Simulation summary

[HSE] Al5 Ir1 Ta2 [C2/m]: average volume per atom = 15.8 Å^3/atom
[GGA-PBEsol] niccolite (nickel monoarsenide), under biaxial strain of +3% in the (101̄0) plane: average volume per atom = 14.2 Å^3/atom; vs observed: unstrained NiAs (P63/mmc): volume 14.07 Å³/atom (diffraction)
[rev-vdW-DF2] Cu2V2Se3S3 [Pm], -1.5% uniaxial strain along [001]: average volume per atom = 17.8 Å^3/atom
[GGA-PBEsol] N3 Nb2 Ta1 [Immm], 6 GPa: average volume per atom = 10.3 Å^3/atom
[EAM (force field)] Ni3 Pd8 Pt1 [P1], -0.8% strain applied along the [100] axis: average volume per atom = 14.0 Å^3/atom
[GGA-PBEsol] F6 In1 Ni1 [R3̄], magnetic moments reversed on every other (101̄0) plane: average volume per atom = 12.5 Å^3/atom
[r²SCAN] rhodplumsite (Rh₃Pb₂S₂), under biaxial strain of -0.8% in the (0001) plane: average volume per atom = 18.8 Å^3/atom
[GGA-PBEsol] ordered Ta₀.₅Nb₀.₅B₂ [Immm]: average volume per atom = 9.1 Å^3/atom